Simulation summary

| Crystal | Symmetry | Case | Functional | Remark | Result | experimental value |
|---|---|---|---|---|---|---|
| TlPbI3 | Pm-3m | at 2 GPa | MS2 | - | lowest optical phonon at the zone centre (negative if imaginary) -42.15 cm⁻¹ | - |
| EuGeN2 | P3m1 | - | PET-OMat-S (machine-learned potential) | - | elastic constant C44 7.65 GPa | - |
| zinc-blende CdS | F-43m | +1.5% biaxial strain in the (111) plane, other dimensions held | DFT-PBE | without LO-TO splitting | top optical phonon 206 cm⁻¹ | CdS (F-43m): highest zone-centre phonon 246 cm⁻¹ (film, 4.1 nm, 100 K, in situ resonant Raman) |
| K2Mn6O7 | P42/mnm | - | PBE+U | - | largest spin moment on one atom 4.560 μB | - |
| Sb2Te3 | R-3m | - | optB88-vdW | - | elastic constant C44 13.98 GPa | - |
| Ta2NbMoC4 | R3m | on the lattice of Hf2NbMoC4 | optB88-vdW | - | density of states within about 0.2 eV of the Fermi level 0.395 states/eV per atom | - |
| Al4CdMgO8 | F-43m | - | WC | - | computed smallest direct gap 3.489 eV | - |
| Au | Im-3m | - | DFT-PBE | - | density 17.88 g/cm³; mean distance to the nearest neighbour 2.875 Å; lattice constant a 3.320 Å; mean distance from the Au site to its 8 nearest neighbours 2.875 Å | Au (fc cubic, Fm-3m): density 19.3 g/cm³ (293 K) |
| V2NbN3 | P-6m2 | - | DFT (LDA) | doubtful: it includes the strain energy of another functional's geometry | energy of formation -1.52 eV per atom | - |
| B3PAs2 | Imm2 | (100) plane strained biaxially by +2.4% | DFT-r2SCAN | - | longest distance from As to its first shell of neighbours 2.123 Å; strain normal to the (100) plane -0.520 % | - |
| kyawthuite (BiSbO4) | C2/c | - | DFT-PBEsol | - | mean electron mass 0.71 electron masses | - |
| Cu2O | Pn-3m | -0.75% uniaxial strain along [001] | MACE-MPA-0+D3(BJ) (machine-learned potential) | - | energy relative to the unstrained cell 0.067 meV/atom; uniaxial stress, positive in tension -0.229 GPa | - |
| Be | P63/mmc | (0001) plane strained biaxially by +0.8% | DFT-PBE | - | volume 7.9 Å³ per atom | unstrained Be (P63/mmc): volume 8.11 Å³/atom (diffraction) |
| WVS2Se2 | P-6m2 | - | PBE+D3(BJ) | - | density of states within about 0.2 eV of the Fermi level 0.421 states/eV per atom; spin polarisation near the Fermi level -44.01 %; largest spin moment on one atom 0.644 μB | - |
| LuMg3 | Pm-3m | - | r2SCAN+rVV10 | - | volume 24.0 Å³ per atom | - |
| AlBiSc2O6 | R3 | [11-20]–[0001] shear strain: +4.5% | r2SCANh | - | computed smallest direct gap 3.634 eV | - |
| Ba2CoWO6 | Fm-3m | - | DFT-HSE06 | - | net moment 0.30 μB per atom | saturation moment per atom 0.21 μB (in a saturating field, 1.6 K, pulsed-field magnetization) |
| MoSO4 | Cmmm | - | PET-OMat-S (machine-learned potential) | doubtful: it relaxed to a cell whose proportions differ from the given one's by over 8%; without LO-TO splitting | top optical phonon 621 cm⁻¹ | - |
| Al2Ga3As3Sb2 | I-4m2 | uniaxial [110] strain of +0.75% | DFT-PBE | - | lattice constant a 4.215 Å; lattice constant c 29.55 Å; density 4.626 g/cm³; mean distance to the nearest neighbour 2.550 Å; shortest distance from As to its first shell of neighbours 2.523 Å; longest distance from As to its first shell of neighbours 2.527 Å | - |
| TiZrSr2O6 | P4/mcc | - | PBE+U | doubtful: it includes the strain energy of another functional's geometry | energy relative to the I4/m order 11.15 meV/atom | - |
| Ni4HoB | P6/mmm | - | DFT-PBE | - | lattice constant a 4.950 Å; lattice constant c 6.939 Å | a = 4.967, c = 6.937 Å (295 K, powder XRD) |
| PdCo5 | Amm2 | (001) plane strained biaxially by +1.5% | DFT-PBEsol | - | density of states within about 0.4 eV of the Fermi level 0.985 states/eV per atom; spin polarisation near the Fermi level -64.36 %; largest spin moment on one atom 1.748 μB; mean in-plane stress, positive in tension 5.835 GPa | - |
| lonsdaleite Ge | - | (10-10) plane strained biaxially by +2.4% | DFT-HSE06 | doubtful: it includes the strain energy of another functional's geometry | energy relative to the unstrained cell 15.11 meV/atom | - |
| cubic double perovskite NbYBa2O6 | - | (110) plane strained biaxially by +1.5% | DFT-r2SCAN | - | energy relative to the unstrained cell 5.715 meV/atom; mean in-plane stress, positive in tension 3.915 GPa | - |
| AlNb4N5 | C2/m | - | optB88-vdW | - | density of states within about 0.2 eV of the Fermi level 0.320 states/eV per atom | - |
| Ca2Zn3O5 | Immm | at 16 GPa | DFT-PBE | - | lattice constant a 3.013 Å; lattice constant b 4.060 Å; lattice constant c 17.99 Å; density 5.378 g/cm³; mean distance to the nearest neighbour 2.044 Å; shortest distance from O to its first shell of neighbours 1.896 Å | - |
| GaAlIn2O6 | P-6m2 | - | DFT-PBEsol | - | volume 11.3 Å³ per atom | - |
| Cd4S3Se | P-43m | uniaxial [110] strain of +1% | Stillinger-Weber (force field) | - | energy relative to the unstrained cell 0.768 meV/atom; uniaxial stress, positive in tension 0.962 GPa | - |
| SnCuO2 | P4mm | - | DFT (LDA) | - | density of states within about 0.2 eV of the Fermi level 0.422 states/eV per atom; mean Fermi velocity 3.365 10⁵ m/s | - |
| Al4GaInN6 | Cm | (100) plane strained biaxially by -0.8% | DFT-PBEsol | - | mean electron mass 0.26 electron masses | - |
| InScN2 | R-3m | uniaxial [0001] strain of -0.75% | DFT-PBE | - | static permittivity 48.3 | - |
| L12 Al3Sc | Pm-3m | (001) plane strained biaxially by +0.75% | DFT-PBE | - | density of states within about 0.2 eV of the Fermi level 0.337 states/eV per atom; mean Fermi velocity 7.021 10⁵ m/s; energy relative to the unstrained cell 1.101 meV/atom; mean in-plane stress, positive in tension 1.407 GPa | - |